First-principles data

At the PBE0 level, RbNaAuSb [Ama2] shows a theoretical lowest direct bandgap of 1.895 eV.

According to PBE0-1/3, BAl2N3 [Cc] (biaxially strained by +2% in the (100) plane) has a theoretical lowest direct bandgap of 5.939 eV.

According to DFT (r2SCAN), SnGeSi [C2/m] has a theoretical lowest direct bandgap of 0.536 eV.

At the r²SCAN+D3(BJ) level, MgY2Te4 [R-3m] shows a theoretical lowest direct bandgap of 2.269 eV.

At the hybrid DFT (HSE06) level, GaAl3Sb4 [P-4m2] shows a theoretical lowest direct bandgap of 1.537 eV.

At the DFT (PBEsol) level, Al2Te3 [Cc] (at 1 GPa) shows a theoretical lowest direct bandgap of 1.356 eV. As measured, Al2Te3 (hexagonal, P63mc) at ambient pressure has a band gap of 2.2 eV.

At the DSH level, K2TlCl3 [Immm] (biaxially strained by +0.5% in the (100) plane) shows a theoretical lowest direct bandgap of 6.646 eV.

According to hybrid DFT (HSE06), Zn2Ge2P2SbAs [P1] (biaxially strained by +2.4% in the (001) plane) has a theoretical lowest direct bandgap of 0.970 eV, a strain-induced change in total energy of 8.682 meV per atom and an average of the two in-plane principal stresses (tension taken as positive) of 2.469 GPa.

According to DFT (LDA), Sr2GeO4 [P21/m] has a theoretical lowest direct bandgap of 3.548 eV.

At the OFR2 level, Na2PbCdCl6 [R3] (+0.5% strain applied along the [1-100] axis) shows a theoretical lowest direct bandgap of 3.807 eV.

According to DFT (LDA), Y2GeBr2 [R-3m] (remark: doubtful: the gap is so narrow that the bands may be crossed or inverted) has a theoretical lowest direct bandgap of 0.483 eV.

At the hybrid DFT (HSE06) level, CdZn3Se4 [P-4m2] shows a theoretical lowest direct bandgap of 2.083 eV. Experimentally, CdZn3Se4 (alloy, F-43m) has a band gap of 2.46 eV (film, 15 K, photoluminescence).

According to rVV10, PF3 [Ama2] (at 1.5 GPa) has a theoretical lowest direct bandgap of 5.636 eV.

According to DFT (r2SCAN), AgZn2AlTe4 [I-42m] has a theoretical lowest direct bandgap of 1.583 eV.

At the DFT (PBEsol) level, Sc2InN3 [P-3m1] shows a theoretical lowest direct bandgap of 2.058 eV.

At the RS-DDH level, ScGaN2 [P4/nmm] (with the lattice vectors of ScInN2) (remark: doubtful: a control may not isolate what it is meant to, or may not be quite as described) shows a theoretical lowest direct bandgap of 1.692 eV.